{"compound": "Ta3GeC2", "space_group": "P63/mmc", "method": "HSE06 hybrid DFT", "calculated band gap [eV]": 0.00}
{"compound": "trigonal SrSiTeO6", "space_group": "P312, #149", "method": "r²SCAN+rVV10", "calculated band gap [eV]": 4.28}
{"compound": "tetragonal NaAg7Al8S16", "space_group": "I-4, #82", "system": "spin polarisation off", "method": "r2SCAN meta-GGA", "calculated band gap [eV]": 2.59}
{"compound": "trigonal LaHfSbO6", "space_group": "P312, #149", "method": "DD-RSH-CAM with spin-orbit coupling", "calculated band gap [eV]": 6.80}
{"compound": "monoclinic Sr16YSc15O40", "space_group": "Cm, #8", "method": "HSE06 hybrid DFT", "calculated band gap [eV]": 5.34}
{"compound": "rhombohedral Sc7Al8TiF48", "space_group": "R-3, #148", "method": "HSE06 hybrid DFT", "calculated band gap [eV]": 3.47}
{"compound": "tetragonal CuHg2AlTe4", "space_group": "I-4, #82", "method": "HSE06 hybrid DFT", "calculated band gap [eV]": 1.01}
{"compound": "tetragonal Zn3BeSe4", "space_group": "I-42m, #121", "method": "HSE06 hybrid DFT", "calculated band gap [eV]": 2.98}
{"compound": "triclinic Ba7ZnAs16S32", "space_group": "P1, #1", "method": "HSEsol", "calculated band gap [eV]": 2.21}
{"compound": "Ca3GeO", "space_group": "Pnma", "system": "start: r²SCAN", "method": "GW (G₀W₀@r²SCAN)", "calculated band gap [eV]": 0.97, "measured": "Ca3GeO (Imma): optical gap 0.8 eV (from a Tauc plot for a direct gap, at room temperature, by diffuse reflectance, on a pressed powder)"}
{"compound": "tetragonal KNaPrNbO5", "space_group": "P4/nmm, #129", "method": "HSE06 hybrid DFT", "remark": "4f levels left out", "calculated band gap [eV]": 4.82}
{"compound": "Ir16Si15As", "space_group": "Cm", "method": "r2SCAN meta-GGA", "calculated band gap [eV]": 0.00}
{"compound": "monoclinic ordered Cu2CdGe0.125Si0.875Se3S", "space_group": "Cm, #8", "method": "r²SCANh", "calculated band gap [eV]": 1.51}
{"compound": "tetragonal Al2TeSe2", "space_group": "I41md, #109", "method": "HSE06 hybrid DFT", "calculated band gap [eV]": 3.31}
{"compound": "VS", "space_group": "P63/mmc", "method": "r2SCAN meta-GGA", "calculated band gap [eV]": 1.20}
{"compound": "monoclinic ordered CuGa0.0625Al0.9375SeS", "space_group": "C2, #5", "method": "r²SCANh", "calculated band gap [eV]": 2.50}
{"compound": "orthorhombic Sc11Ga20VO48", "space_group": "F222, #22", "method": "r2SCAN meta-GGA", "calculated band gap [eV]": 2.48}
{"compound": "rhombohedral Mn2Pd4InSn", "space_group": "R-3m, #166", "method": "r2SCAN meta-GGA", "calculated band gap [eV]": 0.00}
{"compound": "triclinic Fe2GeO5", "space_group": "P-1, #2", "method": "HSE06 hybrid DFT", "calculated band gap [eV]": 2.94}
{"compound": "Tl2S", "space_group": "P-3m1", "method": "HSE06 hybrid DFT", "calculated band gap [eV]": 0.00, "measured": "Tl2S (R-3): band gap 1.0 eV (approximate)"}
{"compound": "orthorhombic CaInI3", "space_group": "Cmcm, #63", "method": "HSEsol", "calculated band gap [eV]": 3.39}
{"compound": "rock-salt PbSe", "space_group": "Fm-3m, #225", "system": "start: HSE06", "method": "GW (G₀W₀@HSE06)", "calculated band gap [eV]": 0.91, "measured": "band gap 0.27 eV (cubic, 300 K)"}
{"compound": "Ga5As3Te3", "space_group": "Pmm2", "method": "HSE06 hybrid DFT", "calculated band gap [eV]": 0.36}
{"compound": "CuInSiS4", "space_group": "I-4", "method": "r2SCAN meta-GGA", "calculated band gap [eV]": 1.84}
{"compound": "trigonal Cs3LaV2O8", "space_group": "P-3m1, #164", "method": "HSE06 hybrid DFT", "calculated band gap [eV]": 5.01}
{"compound": "orthorhombic Hf3Ga2Sb", "space_group": "Cmcm, #63", "method": "r2SCAN meta-GGA", "calculated band gap [eV]": 0.00}
{"compound": "monoclinic Sr2Ag2ZrS5", "space_group": "C2/m, #12", "method": "HSE06 with spin-orbit coupling", "calculated band gap [eV]": 1.15}
{"compound": "monoclinic Ca3AsP", "space_group": "P21/c, #14", "method": "HSE06 hybrid DFT", "calculated band gap [eV]": 1.47}
{"compound": "hexagonal YPd3Au2", "space_group": "P6/mmm, #191", "method": "r2SCAN meta-GGA", "calculated band gap [eV]": 0.00}
{"compound": "wurtsalt ZnZrN2", "space_group": "P3m1", "method": "DD-r²SCANH with spin-orbit coupling", "calculated band gap [eV]": 3.33}
{"compound": "orthorhombic CsIn2Br3", "space_group": "Cmcm, #63", "method": "HSE06 hybrid DFT", "calculated band gap [eV]": 2.43}
{"compound": "orthorhombic TiNiP2", "space_group": "Pnma, #62", "method": "r2SCAN meta-GGA", "calculated band gap [eV]": 0.00}